GGA-PBEsol gives the barium zirconium niobium oxide Ba₂ZrNbO₆ (P4/mmm) a calculated VBM–CBM gap of 0.00 eV.
GGA-PBEsol predicts that HfZrGe₂O₈ (P2) has a calculated VBM–CBM gap of 3.14 eV.
HSE06@PBE predicts that BeSO4 (I-4) has a calculated VBM–CBM gap of 8.91 eV.
GW (G0W0 from PBE) predicts that Cd2SeTe (P3m1) (+3% biaxial strain in the (0001) plane) has a calculated VBM–CBM gap of 0.69 eV.
PBE+D3 predicts that the sodium gold bromide Na₃AuBr₄ (I4/mmm) has a calculated VBM–CBM gap of 0.47 eV.
B3LYP gives MoSSe (P6̄m2) (+1.5% biaxial strain in the (0001) plane, other dimensions held) a calculated VBM–CBM gap of 1.27 eV. Experiment gives MoSSe (P3m1) an optical gap of 1.68 eV (film, 1 layer, photoluminescence).
HSE gives Ga₂Ge₂Se₂S₃ (P3m1) (on the lattice of Sc2Ge2Se2S3) (remark: doubtful: the step to a band edge, which was taken from another method's bands, may not hold here) a calculated VBM–CBM gap of 0.16 eV.
GGA-PBE predicts that intermetallic FeAu₄ (R3̄m) has a calculated VBM–CBM gap of 0.00 eV.
HSE predicts that a sheet of ordered InSe₀.₅S₀.₅ has a calculated VBM–CBM gap of 2.39 eV.
HSE gives strontium titanate (Pm3̄m) (on the lattice of SrSnO3) a calculated VBM–CBM gap of 3.04 eV. As measured, unstrained SrTiO3 (cubic perovskite, Pm-3m) has a band gap of 3.3 eV (indirect, approximate).
r²SCAN gives Nb₄C₃N (Pmm2) a calculated VBM–CBM gap of 0.00 eV.
r²SCAN predicts that Hf2Zr3O10 (I4/mmm) (+3% biaxial strain in the (001) plane, other dimensions held) has a calculated VBM–CBM gap of 3.44 eV.
mBJ predicts that Sr3HfTiO7 (I4mm) has a calculated VBM–CBM gap of 2.88 eV.
HSE06@PBE predicts that the strontium molybdenum tungsten oxide Sr₂MoWO₈ (I4̄) has a calculated VBM–CBM gap of 5.74 eV.
LDA predicts that the cobalt nickel silicide Co₃NiSi₈ (R3̄m) (-1% uniaxial strain along [11-20]) has a calculated VBM–CBM gap of 0.00 eV.
HSE06@PBE predicts that KNaH₂Te₂ (Pm) (+3.6% uniaxial strain along [010], other dimensions held) has a calculated VBM–CBM gap of 2.87 eV.